DFT results

B1 CaS was studied in r2SCAN+D4, where its volume equals 22.9 Å³ per atom. Experimentally, CaS (Fm-3m) has a volume of 23.03 Å³/atom (diffraction).

Within BEEF-vdW, gamma-Ni₃₁Si₁₂ is found to have a volume of 11.2 Å³ per atom. When it is measured, the volume is 11.01 Å³/atom (diffraction).

Within r2SCAN0, B2 CoAl (Pm-3m) is found to have a volume of 12.3 Å³ per atom.

LiBaF₃ (Pm-3m) was studied in B3LYP, where its volume equals 13.1 Å³ per atom.

Cd₄As₂Br₃ (Pa-3) was studied in revPBE+D3, where its volume equals 27.4 Å³ per atom. When it is measured, the volume is 27.95 Å³/atom (150 K, diffraction).

Within DFT-LDA, InBr (Cmcm) is found to have a volume of 28.6 Å³ per atom. Experimentally, it has a volume of 32.67 Å³/atom (diffraction).

AgTe (Pnma) was studied in vdW-DF3-opt2, where its volume equals 25.8 Å³ per atom. Experiment gives it a volume of 25.74 Å³/atom (diffraction).

TlGaTe₂ (I4/mcm) was studied in r2SCAN+D3, where its volume equals 30.8 Å³ per atom. Experiment gives it a volume of 30.48 Å³/atom (diffraction).

Within optB86b-vdW, Nowotny–Juza LiZnN is found to have a volume of 9.7 Å³ per atom. In the lab, it shows a volume of 9.67 Å³/atom (diffraction).

orthorhombic Al₂W₃O₁₂ was studied in vdW-DF3-opt2, where its volume equals 15.5 Å³ per atom.

Ba2SmInTe5 (Cmc21) was studied in HSE06+D3, where its volume equals 34.5 Å³ per atom. As measured, it has a volume of 35.76 Å³/atom (153 K, diffraction).

Ag₄V₂O₇ (Pbca) was studied in PBE+D3 (remark: it relaxed far from the starting structure), where its volume equals 13.9 Å³ per atom.

Within r2SCAN+D3, BaGd2ZnO5 (Pnma) is found to have a volume of 14.1 Å³ per atom. In experiments on it, the volume is 14.34 Å³/atom (diffraction).

Within r2SCAN meta-GGA, Cu2O(SO4) (C2/m) is found to have a volume of 11.9 Å³ per atom. As measured, it has a volume of 11.94 Å³/atom (diffraction).

Within MS2, CrB (Cmcm) is found to have a volume of 8.2 Å³ per atom. When CrB (Cmcm) is measured, the volume is 8.55 Å³/atom (diffraction).

C15 ZrCo2 (Fd-3m) was studied in BEEF-vdW, where its volume equals 14.0 Å³ per atom. When ZrCo2 (Fd-3m) is measured, the volume is 13.89 Å³/atom (diffraction).

Within r2SCANh, rhombohedral SbI₃ (R-3) is found to have a volume of 45.2 Å³ per atom. In the lab, it shows a volume of 42.20 Å³/atom (diffraction).

Within HSE06+D3, Zn₂MoO₄(SeO₃) (P2₁) (remark: D3 may have made this false) is found to have a volume of 13.6 Å³ per atom. When it is measured, the volume is 13.87 Å³/atom (293 K, diffraction).

Within AM05, jalpaite (Ag₃CuS₂) is found to have a volume of 17.4 Å³ per atom. Experimentally, Ag3CuS2 (I41/amd) has a volume of 18.41 Å³/atom (diffraction).

Na3AlF6 (P21/c) was studied in rVV10, where its volume equals 11.8 Å³ per atom. Experiment gives it a volume of 11.74 Å³/atom (diffraction).

α-SnO was studied in PET-OMat (a learned potential that was trained on PBE), at its own relaxed structure and not DFT's, where its volume equals 18.6 Å³ per atom. As measured, it has a volume of 18.13 Å³/atom (296 K, diffraction).

Within revPBE+D3, Cs₂CdSn₃Se₈ (P2₁2₁2₁) is found to have a volume of 32.8 Å³ per atom. In the lab, Cs2CdSn3Se8 (P212121) shows a volume of 33.44 Å³/atom (293 K, diffraction).

Within PBEsol, at 300 K with vibrations, on the crystal relaxed again in that, cubic BaF₂ (Fm-3m) is found to have a volume of 19.7 Å³ per atom. When it is measured, the volume is 19.86 Å³/atom (diffraction).

zinc-blende HgTe was studied in SCAN, where its volume equals 34.2 Å³ per atom. In the lab, HgTe (F-43m) shows a volume of 33.70 Å³/atom (diffraction).